Computed values

At the DFT (LDA) level, the (110) surface plane of Ba2V2O7 (barium divanadate) (C2/m, #12) (18.5 Å thick) shows a calculated smallest direct gap of 3.360 eV. When bulk Ba2V2O7 (P-1) is measured, the band gap is 3.09 eV (powder, UV-visible absorption edge).
At the r2SCAN+SOC level, Au substituting for Ga in HfCuGaAl (Pmmm) (1 in 8) shows a density of states within about 0.4 eV of the Fermi level of 0.376 states/eV per atom.